crystal & space group & case & experimental value & functional & remark & result \\
\hline
LiThFeH5 & No. 44 & - & - & HSE06 & - & calculated direct band gap 1.23 eV \\
PdAuF5 & P-1 & - & - & HSE06 & - & V/N 16.2 Å³/atom \\
BaTi3Sb5 & No. 191 & no spin & - & r2SCAN & - & ΔEf -0.63 eV/atom \\
Ca2RuRhIn2 & No. 11 & no spin & - & r2SCAN & - & ΔEf -0.37 eV/atom \\
Li4CuNi3O8 & C2/m & - & - & r2SCAN+U & - & largest local moment 0.97 Bohr magnetons; saturation magnetic polarisation Js 0.09 T; ferromagnetic stabilization energy relative to the lowest competing magnetic order -3 meV per magnetic atom \\
Li7Fe9O16 & No. 1 & - & - & r2SCAN+U & - & calculated direct band gap 1.67 eV \\
K2Ge4Se4S5 & No. 1 & - & - & r2SCAN & - & mass density 3.45 g cm⁻³; energy above the convex hull of competing phases 54 meV/atom; cohesive energy (E_coh) 3.41 eV/atom \\
TlCuS & No. 62 & - & - & HSE06 & - & calculated direct band gap 1.10 eV; calculated E_gap with SO coupling 0.39 eV \\
YScH2Br4 & No. 6 & - & - & r2SCAN+rVV10 & - & V/N 20.7 Å³/atom \\
Ni2TlBi2Sb & P63/mmc & no spin & - & r2SCAN & - & ΔEf -0.08 eV/atom \\
Tl2Cd3Se4 & C2/c & - & - & r2SCAN+rVV10 & - & V/N 27.3 Å³/atom \\
silver bismuth disulfide & No. 166 & - & AgBiS2 (alloy, Fm-3m): band gap 0.79 eV (photothermal deflection spectroscopy) & HSE06 & - & calculated energy gap 1.14 eV \\
NaMn3O6H2 & No. 12 & - & - & r2SCAN & - & mass density 4.13 g cm⁻³; energy above the convex hull of competing phases 26 meV/atom; cohesive energy (E_coh) 4.51 eV/atom \\
Tl2AlF5 & P4/mmm & - & Tl2AlF5 (Cmcm): volume 19.32 Å³/atom (diffraction) & r2SCAN & - & V/N 18.2 Å³/atom \\
Co(SO4)F & No. 15 & - & - & r2SCAN+U & - & total magnetic moment per atom 0.00 μB per atom \\
RbCr2H6F & Cmc21 & - & - & r2SCAN & - & V/N 14.1 Å³/atom \\
Ca5(O2)4Cl2 & No. 5 & - & - & an optimally tuned hybrid & - & calculated energy gap 7.39 eV \\
chalcopyrite copper aluminium diselenide & - & - & band gap 2.71 eV (chalcopyrite) & r2SCANh & - & calculated energy gap 2.24 eV \\
Na2GeTeO6 & No. 146 & - & - & PBE & - & ΔEf -1.50 eV/atom \\
MoCoP2 & No. 194 & - & - & r2SCAN & - & mass density 6.90 g cm⁻³; energy above the convex hull of competing phases -13 meV/atom; cohesive energy (E_coh) 4.90 eV/atom; electronic DOS g(EF) 0.45 per eV per atom \\
LiSnAs & No. 186 & - & - & r2SCAN & - & ΔEf -0.38 eV/atom \\
UOF2 & No. 63 & - & - & r2SCAN & the magnetic order is undecided & largest local moment 1.62 Bohr magnetons; saturation magnetic polarisation Js 0.47 T; ferromagnetic stabilization energy relative to the lowest competing magnetic order 1 meV per magnetic atom \\
CsRb2As & No. 225 & - & - & r2SCAN+rVV10 & - & mass density 4.17 g cm⁻³; energy above the convex hull of competing phases -6 meV/atom; cohesive energy (E_coh) 1.82 eV/atom \\
sodium gadolinium sulfide & No. 166 & - & saturation moment per atom 1.8 μB (powder, 0.5 K, SQUID magnetometry) & PBE & - & total magnetic moment per atom 0.00 μB per atom \\